crystal; space group; case; method; remark; result; measured
tetragonal CdZnGeSe4; I-4, #82; biaxially strained by -1.5% in the (001) plane; DFT (r2SCAN); -; volume 25 Å³ per atom; -
tetragonal WIr2Co; I4/mmm, #139; -; SCAN; -; "density of states within about 0.2 eV of the Fermi level 0.443 states/eV per atom; mean Fermi velocity 5.461 10⁵ m/s; spin polarisation near the Fermi level 0.70 %; largest spin moment on one atom 1.804 μB"; -
tetragonal SrCaHf2O6; I-42m, #121; -; DFT (r2SCAN); -; hole mass (harmonic mean over directions) 1.095 m_e; -
tetragonal FeRuPt4Ni4; P4mm, #99; biaxially strained by +1.5% in the (110) plane, cell otherwise fixed; hybrid DFT (HSE06); -; "density of states within about 0.2 eV of the Fermi level 0.376 states/eV per atom; spin polarisation near the Fermi level -25.90 %; largest spin moment on one atom 3.433 μB"; -
tetragonal Li3PO4; I-42m, #121; -; RPA@r²SCAN; doubtful: it includes the strain energy of another functional's geometry; energy of formation -2.6 eV per atom; Li3PO4 (phase not stated): formation enthalpy = -2095.8 kJ/mol, or -2.7152 eV/atom (298.15 K)
monoclinic Sr2SnO4; P2_1/c, #14; -0.8% axial strain in the [010] direction; hybrid DFT (HSE06); -; theoretical band gap 4.1 eV; unstrained Sr2SnO4 (Cmce): optical gap = 4.6 eV (roughly, at an unstated temperature, by optical absorption)
monoclinic Zr5TaRu8Ga2; P2/m, #10; biaxially strained by +0.8% in the (100) plane; HISS; -; theoretical band gap 0.0 eV; -
monoclinic Fe3PdTe8; C2/m, #12; -; MS-B86bl; -; net moment 0.3 μB per atom; -
tetragonal Ca4Cu8SnGeAs6; I-42m, #121; -; r²SCAN+SOC; -; density of states within about 0.4 eV of the Fermi level 0.265 states/eV per atom; -
trigonal V2MoSe4Te2; P3m1, #156; -; DFT (r2SCAN); -; net moment 0.2 μB per atom; -
orthorhombic Cr3Fe3Ga2; Pmmm, #47; -; DFT (PBEsol); doubtful; net moment 0.9 μB per atom; -
OsSb6O12; R-3; -; optPBE-vdW; -; volume 16 Å³ per atom; -
triclinic CdAuF5; P-1, #2; biaxially strained by -1.5% in the (001) plane; DFT (PBEsol); -; "hole mass (harmonic mean over directions) 1.933 m_e; energy relative to the unstrained cell 1.552 meV/atom; mean in-plane stress, positive in tension -1.023 GPa"; -
orthorhombic CoAgCu2; Pmm2, #25; -; DFT (PBEsol); -; energy of formation 0.2 eV per atom; -
orthorhombic SnGaH5; Immm, #71; -; SevenNet-l3i5 (machine-learned potential); -; volume 12 Å³ per atom; -
hexagonal Ti6SiC2; P-6, #174; -; hybrid DFT (HSE06); -; theoretical band gap 0.0 eV; -